DFT results

We ran DFT (r2SCAN) on PbCu2O2 (C2/c) and found that its V/N is 15 Å^3/atom. As measured, it has a volume of 15.08 Å³/atom (diffraction). When holes in wurtzite copper iodide (P6_3mc) is calculated with HSE06+SOC, the S at carrier concentration 1e+18 cm⁻³ and T = 900 K is 645 μV/K, the S at carrier concentration 1e+19 cm⁻³ and T = 900 K is 447 μV/K, the S at carrier concentration 1e+20 cm⁻³ and T = 900 K is 256 μV/K and the S at carrier concentration 1e+21 cm⁻³ and T = 900 K is 100 μV/K. When C10H10MnN8O6 (P-1) is calculated with r2SCAN+rVV10 (remark: without LO-TO splitting), the highest phonon wavenumber at q = 0 (without LO–TO splitting) is 3430 cm-1. When calcium chromite (Pmmn) (at 600 K) is calculated with r2SCAN+U, the phonon frequency below which 50% of the heat is carried is 100 cm-1 and the phonon frequency below which 90% of the heat is carried is 260 cm-1. We ran r2SCAN+rVV10 on Al2Te5 (I4/m) and found that its root-mean-square displacement of aluminum along the c axis at 298 K is 0.097 Å, its rms vibrational amplitude of aluminum in a direction perpendicular to c at 298 K is 0.121 Å, its root-mean-square displacement of tellurium along the c axis at 298 K is 0.107 Å and its rms vibrational amplitude of tellurium in a direction perpendicular to c at 298 K is 0.115 Å. When electrons in the conduction band of tin sesquisulfide (P2_1/m) is calculated with r2SCAN+SOC (remark: The undoped crystal's own electrons and holes change the coefficient by 10 μV/K or more up to 10¹⁸ per cm³ at 600 K and up to 10¹⁹ at 900 K, and the second set's often at heavier doping and lower temperature too. Those values hang on the gap, and on giving electrons and holes the same relaxation time. r2SCAN usually makes a gap too narrow. HSE06 gives these bands a gap of 0.95 eV), the S at carrier concentration 1e+18 cm⁻³ and T = 300 K is -490 μV/K, the S at carrier concentration 1e+19 cm⁻³ and T = 300 K is -298 μV/K, the S at carrier concentration 1e+20 cm⁻³ and T = 300 K is -137 μV/K and the S at carrier concentration 1e+21 cm⁻³ and T = 300 K is -51 μV/K. When 2H-MoTe2 (P63/mmc) (at 600 K) is calculated with r2SCAN+rVV10, the phonon frequency below which 50% of the heat is carried is 55 cm-1 and the phonon frequency below which 90% of the heat is carried is 92 cm-1. When SrSnOTe (Pnma) is calculated with HSE06+SOC, the undoped thermopower S at 900 K with relaxation time inversely proportional to the DOS is 606 μV/K.